As measured, HoVO4 (I41/amd) has a C33 of 310.5 GPa, a C44 of 48.5 GPa and a C66 of 16.1 GPa. We ran HSE06 on HoVO4 [I41/amd] and found that its elastic modulus C33 is 334 GPa, its elastic modulus C44 is 51.2 GPa and its elastic modulus C66 is 20.4 GPa.
When GdS3Sc [No. 62] is calculated with optB86b-vdW, the formation energy from the elements is -2.15 eV per atom.
We ran revPBE on cadmium thiogallate (CdGa2S4) and found that its formation energy from the elements is -0.66 eV per atom.
Experimentally, BaO9Si3Ti (P-6c2) has a = 6.641, c = 9.758 Å (benitoite). When benitoite (BaO9Si3Ti) is calculated with rev-vdW-DF2, the lattice parameter along the a axis is 6.665 Å and the unit-cell parameter c is 9.842 Å.
Experiment gives CaMgSi2O6 (C2/c) a shear modulus of 67 GPa (clinopyroxene, 298 K), a Young's modulus of 165 GPa (diopside, polycrystal, quasi-isotropic average) and a Poisson's ratio of 0.25 (diopside, isotropic Voigt-Reuss-Hill average from single-crystal elastic constants). We ran PBEsol on diopside (CaMgSi2O6) [C2/c] and found that its G_iso is 66.8 GPa, its E_iso is 166 GPa, its effective isotropic Poisson ratio is 0.242, its elastic modulus C11 is 200 GPa, its elastic modulus C12 is 71.8 GPa and its elastic modulus C13 is 56.9 GPa.
When AlOCl [Pmmn] is calculated with r2SCAN0, the computed lowest direct bandgap is 8.93 eV.
When CdCO3 (R-3c) is measured, the volume is 11.39 Å³/atom (diffraction). We ran PET-OMATPES (a learned potential that was trained on r2SCAN), at its own relaxed structure and not DFT's on otavite (cadmium carbonate) and found that its average volume per atom is 11.5 Å^3/atom.
In the lab, Ba2SiO4 (Pnma) shows a volume of 15.84 Å³/atom (diffraction). When orthorhombic Ba2SiO4 [Pnma] is calculated with PBE+D3, the average volume per atom is 15.9 Å^3/atom.
Experiment gives In2O3 (Ia-3) an electronic permittivity of 4.5. When bixbyite indium oxide is calculated with r2SCAN0, the ion-clamped dielectric constant is 3.79.
We ran rev-vdW-DF2 on coulsonite (FeO4V2) and found that its formation energy from the elements is -2.06 eV per atom.
When cesium thiocyanate [No. 62] is calculated with optB86b-vdW, the computed lowest direct bandgap is 4.24 eV.
Experimentally, Zn2P2S6 (C2/m) has an optical gap of 3.3 eV (taking the gap as direct, at room temperature, from a Tauc plot of absorption, on a single crystal). We ran QSGW on Zn2P2S6 [C2/m] (on the r2SCAN+rVV10 structure) and found that its computed band gap is 3.98 eV.
When cobalt(II,III) oxide [No. 227] is calculated with vdW-DF2 (remark: in its own antiferromagnetic order), the net magnetic moment μ is 0.00 μB/atom.
In the lab, GdFeO3 (Pnma) shows a formation enthalpy of -1370 kJ/mol (compiled experimental thermochemistry). We ran optB88-vdW on gadolinium orthoferrite perovskite and found that its formation energy from the elements is -2.66 eV per atom.
Measurements on Ba2InSbSe5 (Cmc21) find a band gap of 1.92 eV (powder). We ran B3LYP on Ba2InSbSe5 [No. 36] (r2SCAN+rVV10 optimized structure) and found that its computed band gap is 1.83 eV.
In experiments on GaF3 (R-3c), a = 5, c = 12.97 Å (VF3 type). When α-gallium fluoride is calculated with LAK, the lattice parameter along the a axis is 4.926 Å and the unit-cell parameter c is 13.198 Å.
When AlSc2 [No. 194] is calculated with HSE06, the formation energy from the elements is -0.38 eV per atom.
When HgIn2Se4 (I-4) is measured, the band gap is 1.45 eV. We ran GLLB-SC on defect chalcopyrite mercury indium selenide (r2SCAN+rVV10 optimized structure) and found that its computed lowest direct bandgap is 1.41 eV.
As measured, LiBr (Fm-3m) has a = 5.5 Å (rock-salt, powder X-ray diffraction). We ran revPBE+D3 on NaCl-type lithium bromide and found that its lattice parameter along the a axis is 5.340 Å.
When CaFeO6Si2 [No. 15] is calculated with rVV10, the local spin moment on Fe is 3.40 Bohr magnetons.
When Ba9SrTi10O30 [P4] is calculated with r2SCAN (remark: of the electrons alone, at long wavelengths), the refractive index is 2.34 and the Δn is 0.145.
Measurements on ThOSe (P4/nmm) find a = 4.038, c = 7.019 Å (PbFCl type, X-ray diffraction). We ran SCAN on thorium oxyselenide [No. 129] and found that its lattice parameter along the a axis is 4.031 Å and its unit-cell parameter c is 7.056 Å.
We ran G0W0@PBE on CsLaP4O12 [P21] (on the r2SCAN structure) and found that its computed band gap is 8.74 eV.
In experiments on TlS (I4/mcm), the volume is 25.76 Å³/atom (diffraction). When tetragonal TlS [I4/mcm] is calculated with r2SCAN, the average volume per atom is 26.8 Å^3/atom.
We ran r2SCAN0 on vacancy-ordered double perovskite cesium tellurium bromide [No. 225] (r2SCAN+rVV10 optimized structure) and found that its computed lowest direct bandgap is 3.56 eV.
In experiments on CaCl2 (Pnnm), the volume is 28.09 Å³/atom (diffraction). When orthorhombic calcium chloride [No. 58] is calculated with r2SCAN-L, the average volume per atom is 27.5 Å^3/atom.
In experiments on IrV3 (Pm-3n), a = 4.788 Å (experimental value quoted from ICSD 104591). When A15 IrV3 is calculated with r2SCAN+rVV10, the lattice parameter along the a axis is 4.745 Å.
We ran mTASK on B1 lanthanum antimonide (r2SCAN+rVV10 optimized structure) and found that its computed lowest direct bandgap is 0.84 eV.
Experimentally, Sb2Se3 (Pnma) has a Debye temperature of 240 K (80 K). We ran r2SCAN+rVV10 on antimonselite (antimony selenide) and found that its speed of sound for longitudinal waves is 2.81 km s⁻¹, its transverse elastic wave velocity is 1.57 km s⁻¹ and its characteristic Debye temperature Θ is 166 K.
Experimentally, InSc3 (P63/mmc) has a saturation moment per atom of 0.05 μB. We ran PBEsol on Ni3Sn-type InSc3 and found that its net magnetic moment μ is 0.34 μB/atom.
In experiments on YAl3 (P63/mmc), the formation enthalpy is -185.6 kJ/mol (Calvet calorimetry). We ran PET-OMat (a learned potential that was trained on PBE), at its own relaxed structure and not DFT's on α-yttrium trialuminide and found that its formation energy from the elements is -0.43 eV per atom.
When iseite (Mn2Mo3O8) is calculated with BLYP, the formation energy from the elements is -1.93 eV per atom.